Computed values

TiCdO₃ [I4/mcm] | DFT (PBEsol) | V/N: 11.0 A^3/atom; vs measured: TiCdO3 (Pna21): volume 11.03 Å³/atom (diffraction)
Fe₄Pd₃Pt [I4/mmm], spins ferromagnetic | DFT (PBEsol) | V/N: 13.2 A^3/atom
Ga₂V₅C₃ [R-3m] | DFT (PBEsol) | V/N: 11.0 A^3/atom
C₇H₈O₂Te [P-1], at 1 GPa | r2SCAN+D3(BJ)-ATM | V/N: 9.9 A^3/atom
C₁₀H₉N₃ [P-1], at 1.5 GPa | HSE06+D3 | V/N: 9.0 A^3/atom; vs measured: C10H9N3 (P-1) at ambient pressure: volume 10.40 Å³/atom (200 K, diffraction)
Co₃NiSi₈ [Cmmm], -0.8% biaxial strain in the (001) plane | PET-OMAD-S (machine-learned potential) | V/N: 12.4 A^3/atom
AlPt₆Cr [P4/mmm] | MACE-MPA-0 (machine-learned potential) | V/N: 15.1 A^3/atom
InSbTe₂ [C2/m], at 2 GPa | DFT (PBEsol) | V/N: 33.8 A^3/atom